DFT results

1. Ca2CoCuO4 (space group No. 65): PBEsol theoretical band gap 0.00 eV
2. Y2Cu2O5 (space group No. 12), (100) slab, 17.2 Å film: r2SCAN theoretical band gap 0.00 eV
3. PtAg2Cu3 (space group R3m): HSE06 theoretical band gap 0.00 eV
4. ScHfIrCu (space group No. 216), (110) slab, 4.5 Å film: PBEsol theoretical band gap 0.00 eV
5. TiO2-II, (110) slab, 7.0 Å film: vdW-DF-C09 theoretical band gap 2.93 eV; vs measured: TiO2 (Pbcn): band gap = 3.18 eV (powder, nanostructure, valence-loss EELS and UV-VIS diffuse reflectance)
6. MgAg2Cu, (110)-oriented film, about 11 Å thick, with Cd for the outermost Ag: HSE06 theoretical band gap 0.00 eV
7. Ir3Si, (101)-oriented film, about 11 Å thick: HSE06 theoretical band gap 0.00 eV
8. Zr2NiAsP (space group P63/mmc), (11-20) surface, 3.8 Å film: HSE06 theoretical band gap 0.00 eV
9. CaNiGa4 (space group Pmma), (001) surface, 13.6 Å film: HSE06 theoretical band gap 0.00 eV
10. Na2PtS2 (space group Cmc21): HSE06 theoretical band gap 2.25 eV
11. Ca6SeTe2S3 (space group No. 5): r2SCAN theoretical band gap 2.04 eV
12. Fe2Ga2S5 (space group P63/mmc), sheet, 1 layer: rVV10 (remark: not the ground state) theoretical band gap 0.00 eV
13. Hf3Mn2Ir (space group P4/mmm), (110) surface, 8.9 Å film: PBEsol+DMFT theoretical band gap 0.00 eV
14. Co2Ni, (001) film, about 10 Å thick ({100} on the underlying cubic axes), with Fe for the outermost Co: HSE06 theoretical band gap 0.00 eV
15. Fe5Sn (space group No. 164), (10-10) slab, 3.5 Å film: HISS theoretical band gap 0.00 eV
16. MnCr2TaO8 (space group No. 65), (100) slab, 9.5 Å film: HSE06 (remark: not the ground state; doubtful) theoretical band gap 0.84 eV